Computed values

Calculations on CoP3 skutterudite with r2SCANh yield an E_form of -0.5 eV atom⁻¹. When it is measured, the formation enthalpy is -65 kcal/mol (298 K).
With r2SCAN+rVV10, we obtain for the (510) Ti5N2 surface [C2/c] an E_surf of 2.5 J m-2.
Calculations on Cd2Zn [Fm-3m] with HSE06 hybrid DFT yield a computed band-gap energy of 0.0 eV.
With the study of adsorption in HSE06 (starting from r2SCAN+rVV10's structures), we obtain for the (102) surface of CuMg2InTe4 [I-42m] a HSE06 ΔE_ads(O) of 0.95 eV, a HSE06 ΔE_ads(S) of 0.27 eV and a HSE06 adsorption energy of O relative to that of S of 0.68 eV.
Calculations on the (121) SnBe2SiAs4 surface [I-4] with r2SCAN+rVV10 yield an E_surf of 1.1 J m-2.
Calculations on SrO2 [I4/mmm] with r2SCAN meta-GGA yield an elongation of the equilibrium crystal shape of 1, a particle flatness (Wulff model) of 1.958, a dominant facet family's share of the equilibrium crystal shape (ECS) area of 51 %, a mean specific surface energy of the Wulff polyhedron of 0.47 J m-2, an E_form (5 nm NP) of -2.023 eV atom⁻¹ and a degree of sphericity of the equilibrium crystal habit of 0.76.
With r2SCAN meta-GGA, we obtain for CuO [P42/mmc] a D_calc of 6.14 g/cm3, an energy above the lowest-energy combination of other phases of 9 meV atom⁻¹ and a cohesive energy Ec of 4.13 eV atom⁻¹. In the lab, CuO (C2/c) shows a cohesive energy of 741 kJ/mol (heats of formation). In the lab, CuO (tenorite, C2/c) shows a density of 6.4 g/cm³.
With r2SCAN meta-GGA, we obtain for Pt2YLi3 [P-3m1] a mean atomic volume of 17 Å^3/atom.
Calculations on CaSb4Te7 [P-3m1] with the study of doping limits (r2SCAN+rVV10, against HSE06's band edges) yield an n-type pinning energy below the CBM of 0.564 eV and a p-type Fermi level limit above Ev of 0.21 eV.
Calculations on Co5Fe4 [I4/mmm] with r2SCAN, from the Fermi surface yield a mean plasma energy ħω_p of 6.50 eV.
With r2SCAN+rVV10, against HSE06's band edges, we obtain for a H interstitial (H_i) in MoSCl [F-43m] a depth of the deepest CTL from the closest band edge of 0.53 eV, a donor ionization energy ΔED from the conduction band edge of 0.53 eV, an acceptor transition level relative to the valence band maximum of 1.33 eV and a formation energy of interstitial H⁺ with the Fermi level at the valence band maximum of 1.06 eV.
With an estimate of Ce³⁺'s light (r2SCAN+U ΔSCF and a learned potential's force constants, scaled to measurement), we obtain for Y2ZnS4 [Pnma] an estimated Ce³⁺ 5d→4f emission energy of 2.29 eV.
Calculations on tetragonal WMgSr2O6 with HSE06 hybrid DFT yield a computed band-gap energy of 4.5 eV. Experiment gives it an optical gap of 3.6 eV (at room temperature, from the onset of optical absorption).
With r2SCAN+rVV10, we obtain for ZnCd2Te3 [Imm2] a mean atomic volume of 32 Å^3/atom.
Calculations on SnOsSc2 [Fm-3m] with r2SCAN+rVV10 yield an E_form of -0.5 eV atom⁻¹.
With r2SCAN+DMFT at 600 K with a fixed double counting, paramagnetic, we obtain for τ1-Al3Fe3Si2 (double counting: fixed, kelvin: 600) a charge gap of the paramagnetic DMFT solution of 0.0 eV.